Simulation summary

[DFT-HSE06] Sc4Ir3 (#166), +1% uniaxial strain along [11-20], other dimensions held: calculated band gap = 0.00 eV
[MS2] FeSi (iron monosilicide) (#191): calculated band gap = 0.00 eV [experimental value: FeSi (cubic B20, P213): band gap = 0.07 eV (single crystal, infrared reflectivity)]
[HISS] TiMoIr4Ag2 (P-4m2): calculated band gap = 0.00 eV
[DFT (LDA)] Cs3VO4 (cesium orthovanadate) (#44), on the lattice of Cs3TaO4: calculated band gap = 2.94 eV
[MS-PBEl] Mo3CrAl2C2 (#156), +6.75% shear strain between [1-100] and [11-20]: calculated band gap = 0.00 eV
[DFT-HSE06] RbPbBi (#186): calculated band gap = 0.46 eV
[BEEF-vdW] KNaPH (#156), +1.5% uniaxial strain along [11-20]: calculated band gap = 1.00 eV
[HSEsol] alpha-manganese sulfate, -3.6% biaxial strain in the (001) plane, other dimensions held: calculated band gap = 4.68 eV
[TASK] Ba4Si2N4Br2ICl (P1): calculated band gap = 4.05 eV
[DFT-HSE06] Cr2BiTe6 (P-31m), spins alternating (11-20) planes: calculated band gap = 0.00 eV
[DFT-HSE06] Ba3SrTaNbO9 (#156), +3% biaxial strain in the (0001) plane, other dimensions held: calculated band gap = 4.53 eV
[optPBE-vdW] WSeTe (#1): calculated band gap = 0.00 eV
[DFT-HSE06] Ga3Al5P7As (#160), -0.75% biaxial strain in the (0001) plane: calculated band gap = 2.08 eV
[DFT-HSE06] BaAsBS4 (#12): calculated band gap = 3.23 eV
[DFT-HSE06] Mn2Fe4CoNi5 (#25), -0.5% uniaxial strain along [010]: calculated band gap = 0.00 eV
[HSEsol] SrCuMnGe2 (#119), +3% uniaxial strain along [001]: calculated band gap = 0.00 eV